BiTlF₆ [R3̄], -1.2% biaxial strain parallel to (101̄0) / r2SCAN (remark: without LO-TO splitting) / highest-frequency Γ mode without LO–TO splitting 511 1/cm
BaO [P6₃mc], fixed PbO cell / LDA (remark: without LO-TO splitting) / highest-frequency Γ mode without LO–TO splitting 432 1/cm; vs experiment: unstrained BaO (Fm-3m): highest zone-centre phonon 146 cm⁻¹ (infrared TO mode)
BeO [F-43m] / PET-OMat-S+D3(BJ) (machine-learned potential) (remark: without LO-TO splitting) / highest-frequency Γ mode without LO–TO splitting 718 1/cm; vs experiment: BeO (bromellite, P63mc): highest zone-centre phonon 1097 cm⁻¹ (Raman)
C2BiO3 [C2/m] / LDA (remark: doubtful: it relaxed to a cell whose proportions differ from the given one's by over 8%; without LO-TO splitting) / highest-frequency Γ mode without LO–TO splitting 1834 1/cm
InB₄NAs₄ [R3m], -1.2% biaxial strain parallel to (101̄0) / MACE-MPA-0 (machine-learned potential) (remark: without LO-TO splitting) / highest-frequency Γ mode without LO–TO splitting 643 1/cm
CdPdAu₆ [I4/mmm], at 6 gigapascals / HSE06 (remark: without LO-TO splitting) / highest-frequency Γ mode without LO–TO splitting 170 1/cm
PbGaAlO4 [P4/nbm] / HSE06 (remark: without LO-TO splitting) / highest-frequency Γ mode without LO–TO splitting 793 1/cm
Ge2Sn4SiC [Amm2], -1.6% uniaxial strain along [100] / PET-MAD-S 1.6 (machine-learned potential) (remark: without LO-TO splitting) / highest-frequency Γ mode without LO–TO splitting 511 1/cm
Sc₄PAsBi₂ [P2/m] / SevenNet-0 (machine-learned potential) (remark: without LO-TO splitting) / highest-frequency Γ mode without LO–TO splitting 297 1/cm
BeCd₂Te₃ [P3m1], +2.4% biaxial (0001) strain at constant perpendicular cell length / PBEsol (remark: without LO-TO splitting) / highest-frequency Γ mode without LO–TO splitting 460 1/cm
chalcopyrite ZnGeN₂, +0.5% biaxial strain parallel to (001) / PBEsol (remark: without LO-TO splitting) / highest-frequency Γ mode without LO–TO splitting 742 1/cm; vs experiment: unstrained ZnGeN2 (Pna21): highest zone-centre phonon 785.9 cm⁻¹ (single crystal, polarized micro-Raman)
Sr2AlTaO6 [Fm-3m], on the lattice of Ba2AlTaO6 / r2SCAN (remark: without LO-TO splitting) / highest-frequency Γ mode without LO–TO splitting 789 1/cm
NaBeAs [P4/nmm] / HSE06 (remark: without LO-TO splitting) / highest-frequency Γ mode without LO–TO splitting 549 1/cm
SrMg₂H₆ [P3̄1m] / HISS (remark: without LO-TO splitting) / highest-frequency Γ mode without LO–TO splitting 1373 1/cm
GeSb2S4 [R-3m] / r²SCAN+rVV10 (remark: without LO-TO splitting) / highest-frequency Γ mode without LO–TO splitting 294 1/cm
CaAlAsO [P6₃mc] / r2SCAN (remark: without LO-TO splitting) / highest-frequency Γ mode without LO–TO splitting 800 1/cm